crystal  symmetry  system  method  V/N [Å3/atom]  observed
Ga3AlBSb5  R3m  -  DFT-LDA  26  -
MgK2SnS4  P-42m  -  DFT-LDA  29  -
Ba3Ge4  Immm  -  DFT (r2SCAN)  31  Ba3Ge4 (Cmmm): volume = 31.12 Å³/atom (diffraction)
Sc6CSb  R-3  -  DFT (r2SCAN)  21  -
Ca2BiI  Imma  -  DFT (PBEsol)  34  -
half-Heusler ScNiSb  F-43m  -  DFT (r2SCAN)  19  -
Nb3W4Mo  P4/mmm  -2% uniaxial strain along [110]  PET-OMat-S (machine-learned potential)  17  -
K2AgAuS2  P-6m2  -  MACE-MPA-0 (machine-learned potential)  26  -